DFT results

intermetallic Fe3Co10Pt [P3m1] | PET-OMat-S (machine-learned potential) | volume: 11 Å³/atom
C [Fd-3m], -0.5% (111) biaxial strain | non-SCC DFTB (tight binding) | volume: 6 Å³/atom; vs measured: unstrained C (Fd-3m): volume 5.67 Å³/atom (313 K, diffraction)
platinum titanium silicide (Pt4TiSi3) [Pm] | MACE-MPA-0 (machine-learned potential) | volume: 16 Å³/atom
barium silicide (BaSi2) [P6/mmm], at a pressure of 0.5 GPa | SevenNet-0 (machine-learned potential) | volume: 25 Å³/atom; vs measured: BaSi2 (P6/mmm) at ambient pressure: volume 26.87 Å³/atom (diffraction)
sodium tantalum bismuth oxide (Na2TaBiO6) [Fm-3m], at a pressure of 12 GPa | GGA-PBEsol | volume: 12 Å³/atom
Nb2WRuO8 [Pmmm] | MACE-MPA-0 (machine-learned potential) (remark: doubtful: it relaxed to a cell whose proportions differ from the given one's by over 8%) | volume: 12 Å³/atom
rock-salt GaN [Fm-3m] | PET-MAD-S 1.6+D3(BJ) (machine-learned potential) | volume: 9 Å³/atom; vs measured: GaN (P63mc): volume 11.52 Å³/atom (diffraction)
InGa2As3 [Imm2] | GFN1-xTB (tight binding) | volume: 24 Å³/atom
lead tin sulfide (PbSn4S5) [I4/mmm], ε_[001] = -1%, uniaxial | GGA-PBEsol | volume: 24 Å³/atom
ordered W0.5Mo0.5Se1.5Te0.5 [P3m1], ε_[1-100] = -4.5%, uniaxial | SevenNet-l3i5+D3(BJ) (machine-learned potential) | volume: 21 Å³/atom
CdIn4As4Se [R3m] | r²SCAN | volume: 29 Å³/atom
ordered Ga0.25Al0.75P0.5Sb0.5 [P-4m2] | SevenNet-l3i5 (machine-learned potential) | volume: 25 Å³/atom